First-principles data

crystal & space group & system & theory & remark & work function φ [eV] & experiment \\
\hline
ordered Hf$_{0.5}$Ti$_{0.5}$Si$_{2}$(110) surface & F222 & 8.5 Å film & PBEsol & - & 4.17 & - \\
LiAg2Cd & Fm-3m & (110) surface, 6.9 Å film & PBEsol & - & 4.04 & - \\
Tl$_{2}$O (thallium oxide) & - & F at the O position in a sheet, 1 in 12 & LDA & doubtful & 3.81 & - \\
MnP-type PdGe(001) surface & Pnma & 9.5 Å film & PBE & - & 4.52 & - \\
InCu$_{2}$Sb (indium copper antimonide) & P$\bar{6}$m2 & (11$\bar{2}$0) surface plane, 6.3 Å film & r2SCAN+rVV10 & - & 4.71 & - \\
W2Ag & P-3m1 & (11-20) surface, 11.6 Å film & LDA & - & 4.98 & - \\
HfPtSi (hafnium platinum silicide) & Pnma & (110) surface plane, 5.0 Å film & r²SCAN & - & 4.39 & - \\
TaC (tantalum carbide) & - & slab cut parallel to the (110) plane, about 8 Å thick, with Ti for the outermost Ta & optB88-vdW & - & 3.93 & - \\
IrPtGeSi(010) surface & P2$_{1}$/m & 5.4 Å film & LDA & - & 4.82 & - \\
NiAs-type SnCu & P63/mmc & (10-10) surface, 10.6 Å film & LDA & - & 4.60 & - \\
pyrite-type PdSe$_{2}$(010) surface & - & 9.4 Å film & PBEsol & - & 4.82 & PdSe2 (puckered pentagonal layered, Pbca): work function = 4.88 eV (film, 20 layers, Kelvin probe force microscopy) \\
NiMoP$_{2}$ (nickel molybdenum phosphide) & P6$_{3}$/mmc & (11$\bar{2}$0) surface plane, 8.3 Å film & PBE & - & 4.67 & - \\
β1-NiZn(110) surface & - & 9.4 Å film & r2SCAN+rVV10 & - & 4.57 & - \\
ordered Ga$_{0.5}$Al$_{0.5}$N(11$\bar{2}$0) surface & R$\bar{3}$m & 5.8 Å film & PBEsol & - & 4.75 & - \\
AlB2-type ScB$_{2}$(11$\bar{2}$0) surface & - & 10.9 Å film & AM05 & - & 3.42 & work function = 5 eV (single crystal, (11-20) face, synchrotron X-ray photoemission) \\
VTaC$_{2}$ (vanadium tantalum carbide) & P4/mmm & (110) surface plane, 6.5 Å film & r²SCAN & - & 3.76 & - \\
3R-TaSe$_{2}$ & - & freestanding sheet, 4 layers & r2SCAN+rVV10 & - & 5.59 & TaSe2 (P63/mmc): work function = 5.5 eV (film, 4 layers, in-situ ultraviolet photoemission) \\
Ge$_{3}$Si$_{3}$P$_{4}$As$_{2}$ & - & S at the As position (next to 2 Ge and 1 Si) in a sheet, 25% S & PBE & doubtful & 3.82 & - \\
ordered PtGe$_{0.5}$Si$_{0.5}$(100) surface & Pmn2$_{1}$ & 7.3 Å film & LDA & - & 4.94 & - \\
AuS (gold sulfide) & P6$_{3}$mc & (10$\bar{1}$0) surface plane, 6.6 Å film & LDA & - & 6.04 & - \\
B6C3SeS2 & - & Sb substituting for S in a sheet, 1 in 6 & PBEsol & doubtful & 4.09 & - \\
VN (vanadium nitride) & - & slab cut parallel to the (11$\bar{2}$0) plane, about 8 Å thick, with Ti for the outermost V & RPBE & - & 3.51 & - \\
TiSSe & - & sheet & r²SCAN & doubtful & 5.48 & - \\
rutile VO$_{2}$(001) surface & - & 5.6 Å film & PBE & - & 4.80 & VO2 (P21/c): work function = 4.81 eV \\